Calculated properties

[r2SCAN+rVV10] MnCsBr2Cl3 [Imma]: volume = 30.5 Å³/atom
[r2SCAN+U] VTiLi2O4 [P4122], spin-paired calculation: volume = 8.6 Å³/atom
[r2SCANh] HgSO4 (mercuric sulfate) [C2/c]: volume = 15.1 Å³/atom; vs experimental value: HgSO4 (Pmn21): volume 12.65 Å³/atom (diffraction)
[r²SCAN] Pd3Ca2B [R-3m]: volume = 16.6 Å³/atom
[r²SCAN] NaBiB2O6 [Pa-3]: volume = 11.5 Å³/atom
[HSE] BaTiS3 [C2221]: volume = 23.2 Å³/atom; vs experimental value: BaTiS3 (P63/mmc): volume 22.92 Å³/atom (diffraction)
[optB86b-vdW] Si4HBr [P2/m]: volume = 21.9 Å³/atom
[r²SCAN] AlZnNi3Ca [P2/m]: volume = 14.7 Å³/atom
[r²SCAN] TlZnPO4 (thallium zinc phosphate) [P21]: volume = 15.0 Å³/atom
[r2SCAN+rVV10] HgTa8Se [P4/nmm]: volume = 18.4 Å³/atom
[r²SCAN] LiMn6Sn6 [P6/mmm]: volume = 19.1 Å³/atom
[r²SCAN] Rb2AgHgF6 [I4/mmm]: volume = 18.0 Å³/atom